Calculations on Mn2AlP2 [Cmmm] with LDA (remark: doubtful: it includes the strain energy of another functional's geometry) yield a formation energy of 0.0 eV atom⁻¹. With PBEsol0, we obtain for tetragonal Ga3As2Sb [No. 119] a calculated minimum vertical band gap of 1.397 eV. Calculations on Pb2Ge2C [Cm] with PET-OMAD-S (machine-learned potential) (remark: without LO-TO splitting) yield a top zone-centre optical mode of 599 1/cm. Calculations on monoclinic Ni3GeSi2 [No. 6] (uniaxially strained by -2% along [001]) with r2SCAN yield a near-Fermi-level density of states (DOS, window half-width ≈ 0.4 eV) of 0.292 states/eV per atom. Calculations on monoclinic Al4W9Ti3 [No. 5] with PBE yield a lattice parameter a of 7.084 Å, a b of 7.104 Å, a unit-cell parameter c of 9.988 Å, a crystallographic density Dx of 12.60 g/cm³, a mean nearest-neighbour distance of 2.564 Å and a β angle of the conventional unit cell of 90.16 deg. Calculations on macedonite (TiPbO3) with PBEsol (remark: doubtful) yield a birefringence Δn (ne − no) of -0.111. With GFN1-xTB (tight binding), we obtain for 4H-SiC (initial space group P63mc) a C33 of 454.9 GPa and a C44 of 113.9 GPa. In the lab, it shows a C33 of 565 GPa (hexagonal (4H, 6H), single crystal, one value given for both 4H and 6H) and a C44 of 163 GPa (4H, 300 K). Calculations on an isolated sheet of InS with HSE06@PBE yield an electron affinity (EA) of 4.4 eV. Calculations on trigonal ZnMgO2 [No. 156] (uniaxially strained by +1.5% along [0001]) with PBEsol (remark: without LO-TO splitting) yield a top zone-centre optical mode of 531 1/cm. Calculations on Ga2PSb [P-4m2] (+1.5% biaxial strain in the (001) plane) with PET-MAD-S 1.6 (machine-learned potential) yield an E_strained − E_unstrained of 3.337 meV atom⁻¹ and an average in-plane normal stress (+ tensile, − compressive) of 1.439 GPa. With PBEsol, we obtain for Ge2Si9C [P3m1] a formation energy of 0.2 eV atom⁻¹. With CHGNet 0.3.0 (machine-learned potential), we obtain for cubic MnNi2Ge [No. 225] (at the lattice parameters of Ni2MnSn) a lowest optical phonon frequency at Γ (imaginary shown as negative) of -105.5 1/cm. With PBE, we obtain for cubic double perovskite MoCaBa2O6 ((001)-plane biaxial strain: +1.5%) (remark: without LO-TO splitting) a top zone-centre optical mode of 762 1/cm. In experiments on unstrained MoCaBa2O6 (Fm-3m), the highest zone-centre phonon is 802 cm⁻¹ (powder, Raman). With SevenNet-0 (machine-learned potential), we obtain for an isolated sheet of ReMoS4 (ε_biax = +1.6% in plane) an E_strained − E_unstrained of 6.333 meV atom⁻¹ and an average in-plane stress σ2D (+ tensile, − compressive) of 2.070 N/m. Calculations on rhombohedral Mn2SrK2F8 [No. 166] with r2SCAN yield a calculated band gap on the k-point mesh, which may exceed the true gap (0 if below 0.1 eV) of 3.12 eV. With PBE0, we obtain for wurtzite ZnTe [P63mc] a calculated minimum vertical band gap of 2.852 eV. Experimentally, ZnTe (P63mc) has a band gap of 2.3 eV (nanostructure, micro-photoluminescence of single nanowires at room temperature).